DFT results

crystal & space group & system & method & remark & result & lab value \\
\hline
Zn2AlO2N & Cmc21 & - & r2SCAN meta-GGA & - & mean atomic volume 11 Å³/atom & - \\
MnFe4Ga intermetallic & P3m1 & - & r2SCAN meta-GGA & - & magnetic moment 2.1 μ_B/atom & - \\
K2(BF4)F2 & Cm & - & r2SCAN+rVV10 & the magnetic order is undecided & largest site-resolved magnetic moment 0.48 Bohr magnetons; μ_0M_s 0.00 T; lowest energy among non-FM spin configurations, referenced to FM 0.0 meV per magnetic atom & - \\
Sb2F7 & P2_1/m & - & r2SCAN+rVV10 & - & mean atomic volume 15 Å³/atom & - \\
ZrPd6Cu intermetallic & P4/mmm & - & r2SCAN meta-GGA & - & mean atomic volume 15 Å³/atom & - \\
Zr16O31 & P1 & no spin & r2SCAN meta-GGA & - & mean atomic volume 12 Å³/atom & - \\
Ba5YO6 (barium yttrium oxide) & C2/m & - & r2SCAN+rVV10 & - & bulk modulus 86 GPa & - \\
Mg8InAl15Ge8N32 & I-4 & - & r2SCANh & - & calculated E_gap with SO coupling 4.45 eV; ρ 4.07 g/cm^3; energy above the convex hull of competing phases 43 meV per atom & - \\
Rb3YF6 (rubidium yttrium fluoride) & I4/mmm & - & r2SCAN meta-GGA & - & mean atomic volume 23 Å³/atom & volume = 20.16 Å³/atom (diffraction) \\
ilmenite-type ZnSnO3 & R-3 & - & G0W0@r2SCAN (with r2SCAN's spin-orbit coupling added) & - & calculated minimum direct band gap (G0W0+SOC) 3.84 eV; calculated minimum direct gap minus fundamental gap from G0W0 with spin-orbit coupling 0.10 eV & - \\
SrTe3O8 & P4_2/m & - & DD-r2SCANH with spin-orbit coupling & - & energy by which the lowest direct gap exceeds the band gap with the DD-r2SCANH functional 0.04 eV & - \\
La2IrGe2 (lanthanum iridium germanide) & C2/m & - & r2SCAN meta-GGA & - & E_f -1.0 eV atom⁻¹ & - \\
SrPdTl2 intermetallic & Cmcm & (112) slab & r2SCAN meta-GGA & - & surface energy σ 0.6 J m⁻² & - \\
LaNiZn & P-62m & (11-21) surface & RPBE & - & ΔE_ads(OH) at the RPBE level -1.53 eV; RPBE-calculated chlorine adsorption energy ΔE_Cl* -2.19 eV; relative adsorption energy Ead(Cl) − Ead(OH) at the RPBE level -0.666 eV & - \\
Sr2FeIrO6 & P-1 & (111) surface & r2SCAN meta-GGA & - & surface energy σ 1.3 J m⁻² & - \\
Cs2Th3Te6 (cesium thorium telluride) & C2/m & - & DFT (PBEsol) & - & bulk modulus 24 GPa & - \\
Cu3RuO6 & R-3 & neutral O vacancy & r2SCAN with the RPA's correction & - & RPA-corrected oxygen vacancy formation energy 1.33 eV & - \\
CuNi2Te4 (copper nickel telluride) & Fd-3m & - & r2SCAN meta-GGA & - & magnetic moment 0.0 μ_B/atom & - \\
HfGe (hafnium germanide) & Cmcm & - & r2SCAN meta-GGA & - & ρ 11.51 g/cm^3; atomization energy per atom 5.79 eV atom⁻¹; electronic DOS g(EF) 0.30 per eV per atom & - \\
IrS2 (iridium sulfide) & Pnma & - & r2SCAN meta-GGA & - & E_f -0.5 eV atom⁻¹ & formation enthalpy = -33 kcal/mol (298 K) \\
Zr5N4 & C2/m & (31-2) surface, slab: large & r2SCAN meta-GGA & - & H adsorption energy (r2SCAN) -0.75 eV & - \\
NaSrYWO6 & P2_1 & (001) slab & r2SCAN meta-GGA & - & surface energy σ 1.0 J m⁻² & - \\
CuZn3InS5 (copper zinc indium sulfide) & Cm & - & TASK & - & calculated direct–fundamental bandgap difference (TASK) 0.00 eV & - \\
Y3GaO6 (yttrium gallium oxide) & Cmc2_1 & - & HSEsol & - & calculated lowest direct bandgap 5.62 eV; calculated E_gap with SO coupling 5.47 eV; ρ 5.57 g/cm^3; energy above the convex hull of competing phases 3 meV per atom & band gap = 5.49 eV (powder, UV-visible absorption) \\
PrPa2O6 (praseodymium protactinium oxide) & Immm & - & r2SCAN meta-GGA & 4f moments left out & largest site-resolved magnetic moment 0.40 Bohr magnetons; μ_0M_s 0.09 T; magnitude of the spin polarisation P at the Fermi energy 93 %; lowest energy among non-FM spin configurations, referenced to FM 5 meV per magnetic atom & - \\
Rh2SnAs & P21/c & (010) surface & r2SCAN meta-GGA & - & surface energy σ 1.2 J m⁻² & - \\
Bi4HfSi5O18 & Pm & - & HSE06 hybrid DFT & - & magnetic moment 0.0 μ_B/atom & - \\
Zr8C3O2 & C2/m & - & r2SCAN meta-GGA & - & ρ 6.61 g/cm^3; energy above the convex hull of competing phases 75 meV per atom; atomization energy per atom 7.04 eV atom⁻¹; electronic DOS g(EF) 0.50 per eV per atom & - \\
BiIn4Te3 (bismuth indium telluride) & I4/mmm & N_i center & r2SCAN+rVV10 & - & N–host binding energy for a single guest atom -1.53 eV; change in cell volume induced by one extra nitrogen atom 9.9 Å3; net spin moment change of the simulation cell after inserting one nitrogen atom 0.00 Bohr magnetons & - \\
Sr4Ti4O11 & Amm2 & - & r2SCAN meta-GGA & the magnetic order is undecided & largest site-resolved magnetic moment 0.24 Bohr magnetons; μ_0M_s 0.09 T; magnitude of the spin polarisation P at the Fermi energy 62 %; lowest energy among non-FM spin configurations, referenced to FM 0.0 meV per magnetic atom & - \\
Ti3S (titanium sulfide) & Cmcm & non-spin-polarized & r2SCAN meta-GGA & - & ρ 4.86 g/cm^3; atomization energy per atom 5.17 eV atom⁻¹; electronic DOS g(EF) 0.639 per eV per atom & - \\
Y5Ta2O12 (yttrium tantalum oxide) & C2/m & - & r2SCAN meta-GGA & - & E_f -3.6 eV atom⁻¹ & - \\